Simulation summary

Ni₁₂WRe₂ (space group No. 87) | optB86b-vdW (remark: doubtful: it includes the strain energy of another functional's geometry) | E_form -0.08 eV/atom
ordered Zn₀.₄Cd₀.₂Hg₀.₄Se₀.₄Te₀.₆ (space group No. 1) | DFT (r2SCAN) | E_form -0.45 eV/atom
InSbS (space group No. 12) | optB86b-vdW (remark: doubtful: it includes the strain energy of another functional's geometry) | E_form -0.36 eV/atom
ordered Ba₀.₅Sr₀.₅AgAs₀.₅Sb₀.₅ (space group No. 44) | BEEF-vdW (remark: doubtful: it includes the strain energy of another functional's geometry) | E_form -0.76 eV/atom
Ta₄ZrC₃ (space group No. 194) | SOGGA11 | E_form -0.74 eV/atom
ordered CdSiP₁.₅As₀.₅ (space group No. 5) | r²SCAN+D3(BJ)-ATM | E_form -0.26 eV/atom
AgInTe2 (space group P21) | r²SCAN+rVV10 (remark: doubtful: it includes the strain energy of another functional's geometry) | E_form -0.29 eV/atom; vs expt.: AgInTe2 (I-42d): formation enthalpy -115 kJ/mol (at 298 K, by electromotive force measurements)
ScCuOS (space group P4/nmm) | DFT (LDA) | E_form -2.16 eV/atom